Calculated properties

compound  symmetry  method  volume per atom [Å³/atom]  lab value
Nd₈PoO₃(AsO₄)₇F  P1  r2SCAN meta-GGA  14  -
PbIn₁₅O₂₄  P2  HSE06 hybrid DFT  13  -
SrSn₂N₂  R3̄m  r2SCAN+rVV10  19  -
Zr₄CuP₅  P2/m  r2SCAN meta-GGA  18  -
Ca₃YSc₈O₁₆  Pm  r2SCAN meta-GGA  12  -
GeO₂  I4/m  r2SCAN meta-GGA  10  GeO2 (P42/mnm): volume 9.22 Å³/atom (diffraction)
Ta₄S  P4/nmm  r2SCAN+D4  18  -
AcWN₃  R3c  HSE06 hybrid DFT  13  -